K2Si2O5 (dipotassium disilicate) (Cc)
functional: PBE0
cell length a: 16.677 Å
lattice parameter b: 11.305 Å
lattice constant c: 10.035 Å
β: 116.66 deg

α-cobaltous iodide (P-3m1)
functional: HSE06+D3
remark: D3 may have made this false
local spin moment on Co: 2.62 Bohr magnetons

L12 YPd3 (Pm-3m)
functional: r²SCAN
E_coh: 4.98 eV per atom

zabuyelite (dilithium carbonate)
functional: PET-OMATPES (a learned potential that was trained on r2SCAN), at its own relaxed structure and not DFT's
average volume per atom: 9.6 Å3/atom
expt.: volume 9.74 Å³/atom (diffraction)

clathrate-I Ba4Au3Ge20
functional: revPBE+D3
average volume per atom: 23.3 Å3/atom
expt.: volume 23.32 Å³/atom (diffraction)

NiTa2O6 (P42/mnm)
functional: LDA
remark: of the electrons alone, at long wavelengths
refractive index (RI): 2.83
optical anisotropy Δn: 0.0770

SrAuSi3 (I4mm)
functional: PBE
cell length a: 4.457 Å
lattice constant c: 9.943 Å
expt.: a = 4.409, c = 9.947 Å

Na2CdGe2S6 (Cc)
functional: BLYP
remark: it relaxed far from the starting structure
average volume per atom: 28.1 Å3/atom
expt.: volume 23.93 Å³/atom (293 K, diffraction)

Li2GeO3 (lithium metagermanate) (Cmc2_1)
functional: r²SCAN
electronic part of the relative permittivity (ε_el): 2.86

α-BIBO
functional: r2SCAN+rVV10
bulk modulus B: 55 GPa
expt.: bulk modulus 38 GPa (high-pressure powder XRD)

Eu2W3O12 (europium(III) tungstate) (C2/c)
functional: r2SCAN0
calculated direct band gap: 4.81 eV

InTe (Fm-3m)
functional: r2SCAN+D3
remark: the same as its TO mode, since it is a metal in this method
zone-center LO phonon frequency: 88.1 cm^-1

MoF5 (molybdenum(V) fluoride) (C2/m)
functional: r2SCAN+U+rVV10
local spin moment on Mo: 0.49 Bohr magnetons

Ba3Sr2Ti5O15 (C2/m)
functional: rev-vdW-DF2
cell length a: 16.802 Å
lattice parameter b: 5.606 Å
lattice constant c: 6.866 Å
β: 105.80 deg

FeGa3 (P42/mnm)
functional: OFR2
cell length a: 6.171 Å
lattice constant c: 6.479 Å
expt.: a = 6.267, c = 6.56 Å (tetragonal, powder XRD)

PbAlO(BO3) (Pnma)
functional: HSE06
calculated direct band gap: 4.29 eV

nichromite (nickel(II) chromite)
functional: B3LYP
average volume per atom: 10.5 Å3/atom
expt.: volume 10.24 Å³/atom (302 K, diffraction)

L12 NbRh3
functional: revPBE+D3
average volume per atom: 14.1 Å3/atom
expt.: volume 14.34 Å³/atom (diffraction)

Ru2Si3 (Pbcn)
functional: RPBE
average volume per atom: 14.1 Å3/atom
expt.: volume 13.45 Å³/atom (diffraction)

Sc2Al (P6_3/mmc)
functional: optB88-vdW
local spin moment on Sc: 0.00 Bohr magnetons

cyclohexasulfur (elemental sulfur)
functional: RPBE
remark: it relaxed far from the starting structure
average volume per atom: 47.1 Å3/atom
expt.: volume 23.56 Å³/atom (183 K, diffraction)

cubic columbium carbide
functional: rev-vdW-DF2
magnetic moment: 0.00 μB per atom

CaMg2Bi2 (P-3m1)
functional: rev-vdW-DF2
average volume per atom: 29.9 Å3/atom
expt.: volume 29.76 Å³/atom (diffraction)

RbInS2 (C2/c)
functional: HSE06
cell length a: 11.222 Å
lattice parameter b: 11.221 Å
lattice constant c: 15.737 Å
β: 100.34 deg
expt.: a = 11.065, b = 11.064, c = 15.58 Å (single crystal, 153 K, single-crystal X-ray diffraction, on the paper's own axes)

rock-salt CaSe (Fm-3m)
functional: r2SCAN+D4
c33: 120 GPa
c44: 29.9 GPa
c66: 29.9 GPa

Be3Mn4Si3O12S (P-43n)
functional: PBEsol
average volume per atom: 12.1 Å3/atom
expt.: volume 12.14 Å³/atom (diffraction)

alpha-tellurium(IV) oxide (P4_12_12), r2SCAN-optimized structure
functional: HISS
calculated direct band gap: 4.82 eV
expt.: smallest direct gap 3.79 eV (alpha-TeO2 (paratellurite), powder, diffuse reflectance spectroscopy)

rock-salt manganous oxide (Fm-3m)
functional: optB86b-vdW
local spin moment on Mn: 4.02 Bohr magnetons
expt.: ordered moment 5 μB (for Mn, neutron diffraction)

Ba2V4Te3O18 (C2/c)
functional: HSE06
calculated VBM–CBM gap: 4.31 eV

KEuGeS4 (P21)
functional: B3LYP
average volume per atom: 28.3 Å3/atom
expt.: volume 25.33 Å³/atom (167 K, diffraction)

CaZnOS (calcium zinc oxysulfide) (P6_3mc)
functional: vdW-DF3-opt2
average volume per atom: 17.2 Å3/atom

zircon-type yttrium(III) phosphate
functional: HSEsol
remark: the highest of several in any direction
zone-center LO phonon frequency: 1218 cm^-1